Compound	Space group	System	Theory	Remark	Result	measured
Sn2H2Cl4	P21/c	at 2 GPa	TM	-	directionally averaged hole effective mass (harmonic mean) 1.526 m_0	-
tetragonal ZrGe4SiN8	I-4	-	PET-OMat-S (machine-learned potential)	-	mean atomic volume 12.1 Å^3/atom	-
rhombohedral Bi2Se3	R-3m	+0.5% uniaxial strain along [11-20]	HSE06+D3	-	calculated direct band gap 0.905 eV; energy difference ΔE with respect to the unstrained lattice 0.158 meV/atom; uniaxial tensile stress (negative in compression) 0.330 GPa	unstrained Bi2Se3 (rhombohedral tetradymite, R-3m): band gap = 0.22 eV (10 K, luminescence)
rhombohedral SnCd3Se2Te2	R3m	-	DFT-HSE06	-	calculated band-gap energy 0.00 eV	-
Nb3WAl2C2	P3m1	-	DFT-PBEsol	without LO-TO splitting	highest optical phonon frequency at Γ 666 cm⁻¹	-
trigonal InSiO3	P-31m	-	DFT-PBEsol	-	calculated band-gap energy 1.79 eV	-
monoclinic FeOsP2	P2_1/m	-	PET-OMat-S (machine-learned potential)	-	mean atomic volume 12.7 Å^3/atom	-
triclinic Ta2NiBr12	P-1	-	MS-PBEl	-	magnetization M 0.13 μ_B/atom	-
FeAl4	I4/m	-	DFT (LDA)	-	density of states within about 0.2 eV of the Fermi energy 0.509 states/eV per atom	-
monoclinic PtHf3S2Se6	P2/m	-	PET-OMat-S+D3(BJ) (machine-learned potential)	-	E_form -1.09 eV per atom	-
trigonal IrNaS2	P-3m1	-	MACE-MPA-0+D3(BJ) (machine-learned potential)	-	elastic stiffness coefficient c44 16.74 GPa; Voigt-Reuss-Hill Poisson ratio ν_VRH 0.280; polycrystalline longitudinal elastic wave velocity vl 3.946 km s⁻¹; aggregate shear-wave velocity VS 2.182 km s⁻¹; Debye temperature from elastic constants 278.4 K	-
tetragonal BiCa4Te2Br	I4/mmm	-	DFT-HSE06	-	lattice parameter along the a axis 8.977 angstrom; lattice constant b 8.977 angstrom; unit-cell edge length c 12.90 angstrom; density ρ 4.499 g/cm^3; mean nearest-neighbor separation 3.148 angstrom	-
Rb2CaMgSb2	P-4m2	-	optB88-vdW	-	calculated band-gap energy 1.16 eV	-
PbZn5Se6	P3m1	-	SevenNet-0 (machine-learned potential)	-	polycrystalline shear modulus in the Voigt-Reuss-Hill approximation 13.89 GPa; Young's modulus (Voigt–Reuss–Hill average) 38.12 GPa; elastic stiffness coefficient c11 75.63 GPa; elastic stiffness coefficient c12 38.33 GPa; elastic stiffness coefficient c13 32.20 GPa; elastic stiffness coefficient c33 90.97 GPa	-
tetragonal Au2MoNb2	I4/mmm	-	DFT-HSE06	-	E_form -0.19 eV per atom	-
rhombohedral ordered Hg0.5Zn0.5O	R-3m	-	DFT-HSE06	-	lattice parameter along the a axis 3.240 angstrom; unit-cell edge length c 18.04 angstrom; density ρ 9.050 g/cm^3; mean nearest-neighbor separation 2.010 angstrom; shortest Hg–X distance (X in the first shell) 1.967 angstrom; maximum first-shell Hg–neighbour separation r_max 1.967 angstrom	-
orthorhombic SiO2	P2_12_12_1	+2% biaxial strain in the (010) plane, other dimensions held	DFT-PBEsol	-	directionally averaged hole effective mass (harmonic mean) 1.678 m_0; energy difference ΔE with respect to the unstrained lattice 0.806 meV/atom; average in-plane stress (tensile positive) 0.780 GPa	-
cubic SnTe	Pm-3m	-	DFT-r2SCAN	-	lattice parameter along the a axis 3.883 angstrom; density ρ 6.986 g/cm^3; mean nearest-neighbor separation 3.363 angstrom; shortest Te–X distance (X in the first shell) 3.363 angstrom; maximum first-shell Te–neighbour separation r_max 3.363 angstrom	SnTe (cubic, Fm-3m): density = 6.45 g/cm³
tetragonal AgCuB2Se4	I-4	+1% biaxial strain in the (001) plane	ωB97X	-	calculated band-gap energy 6.99 eV	-
tetragonal SnGa3Zn4Sr2	P-4m2	+1.2% biaxial strain in the (110) plane	PET-OMat-S (machine-learned potential)	-	energy difference ΔE with respect to the unstrained lattice 1.673 meV/atom; average in-plane stress (tensile positive) 1.008 GPa	-
rhombohedral ordered Hg0.5Mg0.5Te	R3m	-	DFT-r2SCAN	doubtful	calculated band-gap energy 0.60 eV	-
rhombohedral TaBiBa2O6	R-3	-	DFT-PBEsol	-	E_form -2.59 eV per atom	-
trigonal Ca2CN2H2	P-3m1	-	DFT-HSE06	-	Debye temperature from elastic constants 465.2 K	-
tetragonal Sn2Ru2Sr	I4/mmm	-	MACE-MPA-0 (machine-learned potential)	without LO-TO splitting	highest optical phonon frequency at Γ 216 cm⁻¹	-
rhombohedral Ni3Ca2As	R-3m	-	PET-MAD-S 1.6 (machine-learned potential)	-	mean atomic volume 15.7 Å^3/atom	-
α-WB	I41/amd	-	DFT-r2SCAN	-	bulk modulus 361 GPa	bulk modulus = 381 GPa (powder, radial X-ray diffraction in a diamond anvil cell to 36 GPa)
CrTi3C2N2	P3m1	on the lattice of CrMo3C2N2	r²SCAN+rVV10	-	density of states within about 0.2 eV of the Fermi energy 0.405 states/eV per atom	-
orthorhombic MgGaZn2	Pmma	+1% uniaxial strain along [001]	DFT-r2SCAN	-	maximum first-shell Mg–neighbour separation r_max 3.108 angstrom; mean transverse normal strain -0.176 %	-
BaPdBN	P4/nmm	-	DFT-PBEsol	-	density of states within about 0.2 eV of the Fermi energy 0.165 states/eV per atom	-
tetragonal Ni2Pd2CoFe5	P4/mmm	+2% biaxial strain in the (001) plane, other dimensions held	DFT-HSE06	doubtful: it relaxed to a cell whose proportions differ from the given one's by over 8%	calculated band-gap energy 0.00 eV	-
TlInCdGeS4	I222	-	PET-MAD-S 1.6 (machine-learned potential)	-	E_form -0.55 eV per atom	-
IrNiAg3Ru2	Cm	-	SevenNet-l3i5 (machine-learned potential)	-	E_form 0.46 eV per atom	-